First-principles data

Calculations on a 2D sheet of DySBr (Pmmn) (2L) with HSE06+D3(BJ) yield a largest atomic spin magnetic moment of 4.925 Bohr magnetons. With PET-MAD-S 1.6 (machine-learned potential), we obtain for the (010) face of ZnCaBa (C2/m) (8.8 Å thick film) a surface energy γ of 0.45 J/m^2. With HSE06+SOC, we obtain for a substitutional Pb impurity at the Tl site in ReTl$_{2}$Cl$_{6}$ (Fm$\bar{3}$m) (1 out of 8) (remark: not the ground state; doubtful: the moment doesn't fit the electron count, so bands are partly filled on this k-mesh) a computed maximum gap around the Fermi energy of 1.618 eV, a total spin magnetic moment of the cell of 10.56 Bohr magnetons, a largest atomic spin magnetic moment of 2.285 Bohr magnetons and a maximum absolute local orbital moment of 0.108 Bohr magnetons. With HSE06, we obtain for InSb$_{2}$O$_{4}$Br (P4/mmm) a computed maximum gap around the Fermi energy of 1.781 eV and a computed E$_{gap}$ (HOMO-LUMO) of 1.781 eV. Calculations on the (010) surface of TiIr2 (Cmmm) (11.8 Å film) with optB88-vdW (remark: doubtful: it includes the strain energy of another functional's geometry) yield a surface energy γ of 3.34 J/m^2. With r²SCAN, we obtain for Ta2MoPd (P4/mmm) a unit-cell edge length a of 3.251 Å, a unit cell dimension c of 6.276 Å, a crystallographic density D$_{x}$ of 14.12 g/cc, an average nearest-neighbor distance of 2.764 Å and a minimum nearest-neighbour distance of 2.745 Å. With HSE06, we obtain for the (010) face of Zn$_{6}$Ag$_{5}$Au (Cmmm) (19.7 Å thick film) (remark: doubtful: the k-mesh, or the interpolation on it, may be too coarse) a vacuum work function of 4.57 eV. With GGA-PBEsol, we obtain for a neutral Na monovacancy in NaK$_{2}$BP$_{2}$ (C2/m) (supercell of 36 atoms) a computed maximum gap around the Fermi energy of 1.912 eV and a computed E$_{gap}$ (HOMO-LUMO) of 0.000 eV. Calculations on a substitutional F impurity at the O site in Zr$_{3}$O (P6$_{3}$22) (1 out of 6) with r²SCAN yield a substitutional energy of 1.86 eV. With HSE06, we obtain for Al$_{3}$AuSc$_{2}$ (R$\bar{3}$m) a density of states within about 0.4 eV of the Fermi energy of 0.561 states/eV per atom. With HSE03, we obtain for the (10$\bar{1}$0) face of Fe$_{3}$As (P6$_{3}$/mmc) (13.0 Å thick film) (remark: doubtful: it includes the strain energy of another functional's geometry) a surface energy γ of 0.60 J/m^2. With r²SCAN, we obtain for the (010) face of Zr$_{3}$N$_{2}$ (Immm) (9.0 Å thick film) a vacuum work function of 3.11 eV. Calculations on a substitutional Pb impurity at the Ge site in In$_{3}$CoSc$_{3}$Ge$_{2}$ (P31m) (1 out of 6) with HSE06 yield a density of states within about 0.4 eV of the Fermi energy of 0.299 states/eV per atom. With r²SCAN+SOC, we obtain for the (11$\bar{2}$0) face of GaZr$_{2}$C (R3m) (6.6 Å thick film) (remark: doubtful: it includes the strain energy of another functional's geometry) a surface energy γ of 1.88 J/m^2. Calculations on a substitutional Y impurity at the Bi site (site 1 of 2) in rhombohedral barium bismuthate (1 out of 6) with LDA (remark: doubtful: it includes the strain energy of another functional's geometry) yield a substitutional energy of -6.80 eV. With r²SCAN+rVV10, we obtain for Na substituting for Cr in TaCr2 (Fd-3m) (1 in 16) a substitutional energy of 4.68 eV. Calculations on NiMnSe$_{2}$ (P$\bar{3}$m1) with GGA-PBEsol yield a V/N of 15.8 A^3/atom. With GGA-PBEsol, we obtain for Pt$_{2}$TaSe$_{2}$S$_{3}$Te (Cm) (remark: doubtful: it includes the strain energy of another functional's geometry) an E$_{form}$ of -0.50 eV atom⁻¹. Calculations on a substitutional Ge impurity at the Cu site (4-fold site) in paramelaconite (Cu$_{4}$O$_{3}$) (1 out of 16) with r²SCAN yield a unit-cell edge length a of 5.832 Å, a unit cell dimension c of 9.853 Å, an avg. dopant–NN distance (4 neighbors) of 1.921 Å and a change in cell volume per atom of 1.056 %. Calculations on a neutral Se antisite on the Sn site in a sheet of SnPd$_{5}$Se$_{2}$ (32-site supercell, all Δμ = 0 relative to the elemental phases) with HSE06 (remark: doubtful: it includes the strain energy of another functional's geometry) yield an E$_{form}$ of 2.60 eV. Calculations on a film with its surfaces parallel to the (010) planes of Ni$_{2}$PdP (approximately 8 Å thick, indexed in the ordered unit cell, with Li on the outermost Pd sites) with GGA-PBEsol yield a computed band gap of 0.00 eV. Calculations on Co$_{3}$IrRu (Imm2) with BEEF-vdW yield a density of states within about 0.2 eV of the Fermi energy of 1.358 states/eV per atom, an electron spin polarization in an energy window around E$_{F}$ of 0.53 % and a largest atomic spin magnetic moment of 0.997 Bohr magnetons. Calculations on a substitutional Sn impurity at the Se site (site 4 of 4) in 6R-tantalum diselenide (6.25% Sn substitution) with optB86b-vdW (remark: doubtful: the cells may differ in a second way, such as a distortion that only some of them made, so their differences needn't come from the stated change) yield a density of states within about 0.4 eV of the Fermi energy of 0.558 states/eV per atom. With DD-r²SCANH, we obtain for 3R-silver aluminate a computed maximum gap around the Fermi energy of 3.328 eV and a computed E$_{gap}$ (HOMO-LUMO) of 3.328 eV. In the lab, it shows an optical gap of 3.6 eV (powder, diffuse reflectance). With HSE06, we obtain for a neutral Se monovacancy in TlYSeTe (P$\bar{6}$m2) (32-site supercell, all Δμ = 0 relative to the elemental phases) an E$_{form}$ of 4.25 eV. Calculations on a neutral Ni monovacancy (site 4 of 5) in ZnNi$_{14}$Ta (P4/mmm) (supercell of 32 atoms) with GGA-PBEsol yield a mean outward relaxation of the nearest neighbours around the defect of -0.032 Å and a maximum host-atom displacement of 0.128 Å. Calculations on InAgSbS$_{4}$ (Imma) with PET-OMat-S (machine-learned potential) yield a B$_{0}$ of 58 GPa. Calculations on Zn$_{2}$CuTi$_{3}$ (P4/mmm) with GGA-PBEsol yield a density of states within about 0.2 eV of the Fermi energy of 1.162 states/eV per atom. With GGA-PBEsol, we obtain for a substitutional Tl impurity at the In site in wolframite indium niobate (1 out of 4) a substitutional energy of 2.50 eV. With PET-OMAD-S (machine-learned potential), we obtain for the (010) face of Ga$_{2}$Pd$_{8}$Ge (Immm) (10.5 Å thick film) a surface energy γ of 1.47 J/m^2. With HSE06, we obtain for AuMg$_{3}$ (P6$_{3}$cm) a density of states within about 0.4 eV of the Fermi energy of 0.267 states/eV per atom. With r²SCAN, we obtain for a substitutional vanadium impurity at the Mo site in RuMoNb$_{3}$ (C2/c) (1 out of 6) a unit-cell edge length a of 4.517 Å, a b of 16.19 Å, a unit cell dimension c of 4.512 Å, an avg. dopant–NN distance (8 neighbors) of 2.744 Å and a change in cell volume per atom of -0.457 %.